| Crystal | Space group | Functional | Remark | Result | experimental value |
|---|---|---|---|---|---|
| L12 Pd3Fe | Pm-3m | PBE+D3 | - | total magnetic moment per atom 1.07 μB per atom | saturation moment per atom 0.975 μB (Cu3Au type (L1_2)) |
| C14 Mn2Ti | - | DFT-PBE | - | cell volume per atom 12.6 A^3/atom | volume 13.27 Å³/atom (diffraction) |
| KCN | Pmmn | PBE+D3 | - | formation energy -0.30 eV per atom | KCN (Fm-3m): formation enthalpy -113 kJ/mol (298 K) |
| orthorhombic gadolinium aluminate | - | HSEsol | - | C33 408 GPa; C44 152 GPa; C66 166 GPa | - |
| antiferroelectric orthorhombic sodium niobate | Pbcm | vdW-DF-cx | - | cell volume per atom 11.9 A^3/atom | volume 11.92 Å³/atom (diffraction) |
| FeBiBa2S5 | Pnma | r2SCAN, corrected for spin-orbit coupling | - | formation energy -1.40 eV per atom | - |
| α-molybdenum trioxide | Pnma | revPBE+D3 | D3 may have made this false | maximum phonon frequency at Γ with the non-analytical term correction 1033 cm-1 | - |
| ε-cobalt monosilicide | - | rVV10 | - | cell volume per atom 11.0 A^3/atom | - |
| rock salt lithium hydride | - | DFT-HSE06 | - | theoretical Eg (direct) 3.96 eV | - |
| dolomite calcium magnesium carbonate | R-3 | DFT-r2SCAN | - | C33 118 GPa; C44 42.8 GPa; C66 72.3 GPa | C33 115 GPa (Brillouin scattering), C44 39.8 GPa (dolomite) |
| delta-Ni3Nb | - | revPBE | - | lattice parameter a 4.278 Å; cell length b 5.146 Å; cell length c 4.579 Å | a = 4.26, b = 5.116, c = 4.565 Å (diffraction, on the paper's own axes) |
| CeRhAs | Pnma | RPBE | - | cell volume per atom 20.8 A^3/atom | volume 19.92 Å³/atom (diffraction) |
| CePO4 | P21/c | PBE+D3 | - | cell volume per atom 12.6 A^3/atom | volume 12.48 Å³/atom (diffraction) |
| zircon-type lutetium phosphate | I4_1/amd | AM05 | - | theoretical Eg (direct) 6.05 eV | optical gap 8.6 eV (host exciton creation energy) |
| V2Ta Laves phase | Fd-3m | r2SCAN+D3 | - | effective isotropic shear modulus μ 34.4 GPa; tensile modulus (isotropic) 98.1 GPa; polycrystalline Poisson's ratio ν 0.424; C11 278 GPa; C12 184 GPa; C13 184 GPa | shear modulus 47.8 GPa (10 K, resonant ultrasound spectroscopy), Poisson's ratio 0.375 (300 K, resonant ultrasound spectroscopy); V2Ta (alloy, Im-3m): Young's modulus 143.8 GPa (295 K, resonant ultrasound spectroscopy) |
| ThOSe (thorium oxyselenide) | P4/nmm | DFT-PBEsol | - | lattice parameter a 3.996 Å; cell length c 6.988 Å | a = 4.04, c = 7.02 Å (PbFCl type) |